Calculated properties

## sphalerite (zinc monosulfide)
DFT-PBE results
remark: without LO-TO splitting
highest phonon wavenumber at q = 0 (without LO–TO splitting): 260 1/cm
experimental value: highest zone-centre phonon 277.5 cm⁻¹ (16 K, Raman scattering)

## alpha-uranium disilicide
HSEsol results
formation energy from the elements: -0.5 eV per atom
experimental value: formation enthalpy -131 kJ/mol (direct-reaction calorimetry)

## Cr23C6 [Fm-3m]
DFT (r2SCAN) results
formation energy from the elements: 0.1 eV per atom
experimental value: formation enthalpy -328.4 kJ/mol (cubic, 298 K)

## Ag2GeS3 [Cmc21]
DFT-PBE results
volume per atom: 23 Å³/atom
experimental value: volume 22.06 Å³/atom (diffraction)

## Ba5Ta4O15 [P-3m1]
B3LYP results
remark: of the electrons alone, at long wavelengths
RI: 2.03
refractive index anisotropy (Δn): 0.106

## AlB2-type scandium diboride [P6/mmm]
r2SCAN+D4 results
C33: 406 GPa
C44: 195 GPa
C66: 239 GPa

## NdB6 (neodymium hexaboride) [Pm-3m]
revPBE+D3 results
polycrystalline shear modulus G: 115 GPa
orientation-averaged Young's modulus: 286 GPa
aggregate Poisson's ratio: 0.238
C11: 485 GPa
C12: 29.8 GPa
C13: 29.8 GPa
experimental value: C11 469 GPa (single crystal, 200 K, ultrasonic), C12 73 GPa (single crystal, 200 K, ultrasonic)

## brucite (MDH)
DFT (r2SCAN) results
formation energy from the elements: -1.9 eV per atom
experimental value: formation enthalpy -924.8 kJ/mol (298.15 K, assessed experimental reference value)

## GaCl3 [C2/m]
DFT (r2SCAN) results
volume per atom: 32 Å³/atom
experimental value: volume 29.31 Å³/atom (diffraction)

## EuB6 [Pm-3m]
DFT (LDA) results
bulk modulus B: 167 GPa
experimental value: bulk modulus 141 GPa

## MoF5 (molybdenum(V) fluoride) [C2/m]
r2SCAN+D4 results
calculated min. direct gap: 0.77 eV

## MoBr3 (molybdenum(III) bromide) [Pmmn]
LAK results
formation energy from the elements: -0.9 eV per atom
experimental value: MoBr3 (phase not stated): formation enthalpy -284 kJ/mol (298 K)

## A15 Nb3Pb [Pm-3n]
MACE-MPA-0 (a learned potential that was trained on PBE), at its own relaxed structure and not DFT's results
volume per atom: 19 Å³/atom
experimental value: volume 18.30 Å³/atom (diffraction)

## CaAlSiN3 (calcium aluminum silicon nitride) [Cc], geometry: r2SCAN
HSE06 with spin-orbit coupling results
calculated min. direct gap: 4.76 eV
experimental value: CaAlSiN3 (alloy, Cmc21): band gap 5.0 eV

## rhombohedral copper(I) ferrite
revPBE results
remark: in its own antiferromagnetic order
magnetic moment per atom: 0.0 μ_B/atom
experimental value: saturation moment per atom 1.25 μB (delafossite, rhombohedral, powder, in a saturating field, 8 K, pulsed-field magnetization)

## MgCu2-type ScNi2
HSEsol results
formation energy from the elements: -0.5 eV per atom
experimental value: formation enthalpy -129 kJ/mol (give or take 0.024, by direct synthesis calorimetry)